First-principles data

Within LDA, a (100)-oriented orthorhombic ordered Sn0.5Si0.5O2 surface in Pmn21, No. 31 (5.9 Å thin film) is found to have a valence band maximum below the vacuum level of 7.6 eV. Within PBE+rVV10L, a (11-20)-oriented rhombohedral ZrSiC2 surface in R3m, No. 160 (9.9 Å thin film) is found to have a valence band maximum below the vacuum level of 3.7 eV. Within HSE06@PBE, a (11-20)-oriented CuPt-ordered Ga0.5Al0.5As surface in R3m, No. 160 (12.1 Å thin film) is found to have a valence band maximum below the vacuum level of 5.5 eV. a (110)-oriented orthorhombic ordered SnS1.5Se0.5 surface in Imm2, No. 44 (15.7 Å thin film) was studied in PW91, where its valence band maximum below the vacuum level equals 5.7 eV. Within r2SCAN, a (11-20)-oriented rhombohedral CdBe4S3Se2 surface in R3m, No. 160 (5.4 Å thin film) is found to have a valence band maximum below the vacuum level of 6.4 eV. A (110)-oriented slab of SrCa2F6 (parent-cubic {111} orientation, thickness of about 10 Å, with replacement of the outermost fluorine by bromine) was studied in r2SCAN, where its valence band maximum below the vacuum level equals 8.0 eV. a (001)-oriented alpha-PbO2-type SnO2 surface in Pbcn, No. 60 (7.9 Å thin film) was studied in PBEsol, where its valence band maximum below the vacuum level equals 7.3 eV. In the lab, SnO2 (rutile, P42/mnm) shows an ionisation energy of 8.5 eV. The (11-20) surface of CdZnTe2 in R3m (4.5 Å film) was studied in HSE06@PBE, where its valence band maximum below the vacuum level equals 5.9 eV.